Simulation summary

Crystal  Space group  System  expt.  Functional  Remark  Result
RhAcH6  R-3m, no. 166  -3% biaxial strain in the (0001) plane, other dimensions held  -  hybrid DFT (HSE06)  without LO-TO splitting  highest-frequency Γ mode without LO–TO splitting 2039 cm⁻¹
NbTiSi  P4/nmm, no. 129  -  -  DFT (r2SCAN)  without LO-TO splitting  highest-frequency Γ mode without LO–TO splitting 386 cm⁻¹
WSi5C6  C222, no. 21  -  -  GFN1-xTB (tight binding)  -  mean density of states in a window of roughly ±0.4 eV centred on EF 0.439 states/eV per atom; polycrystalline shear modulus in the Voigt-Reuss-Hill approximation 81.77 GPa; E_VRH 214.9 GPa; Poisson's ratio (Voigt–Reuss–Hill average) 0.314; longitudinal sound velocity vl (polycrystalline) 8.076 km/s; polycrystalline transverse sound velocity 4.207 km/s
In2Mg6Ca  P4/mmm, no. 123  -  -  DFT (r2SCAN)  -  cell volume per atom 24.9 Å^3/atom
In6AsSb5  P3m1, no. 156  -  -  HISS  -  calculated bandgap 0.17 eV
Be2Si2P3As  C2, no. 5  -  -  mTASK  -  electron effective mass m* 0.33 m₀
LuCuS2  R-3m, no. 166  -  -  PET-OMat-S (machine-learned potential)  -  formation energy -1.22 eV/atom
Nb2V2CN3  P3m1  -  -  DFT (r2SCAN)  -  mean density of states in a window of roughly ±0.2 eV centred on EF 0.506 states/eV per atom
Ca2Pb3O8  C2/m  at 15 GPa  -  DFT-PBEsol  -  εs 10.4
GaAlFe4Zr4  C2/m, no. 12  -  -  hybrid DFT (HSE06)  -  calculated bandgap 0.00 eV
TiAlRu2  C2/m  -  -  WC  -  mean density of states in a window of roughly ±0.4 eV centred on EF 0.634 states/eV per atom
LiYSTe  R-3m, no. 166  -  -  DFT (LDA)  -  cell volume per atom 23.5 Å^3/atom
D019 Fe3Sn  P63/mmc  -  -  SevenNet-0 (machine-learned potential)  -  min. optical phonon freq. at Γ (imag. as negative) 71.37 cm⁻¹
chalcopyrite zinc germanium diphosphide  I-42d, no. 122  -1% biaxial strain in the (001) plane  unstrained ZnGeP2 (I-42d): band gap = 2.0 eV (single crystal, absorption edge and electroreflectance)  SCAN  -  calculated bandgap 1.39 eV
GaFeCo2  P4/mmm, no. 123  -  GaFeCo2 (Fm-3m): saturation moment per atom = 1.29 μB (at 4.2 or 5 K)  DFT-PBEsol  -  net magnetic moment μ 1.22 μB/atom
In2TeS4  C2/m, no. 12  -  -  MACE-MPA-0+D3(BJ) (machine-learned potential)  -  cell volume per atom 25.7 Å^3/atom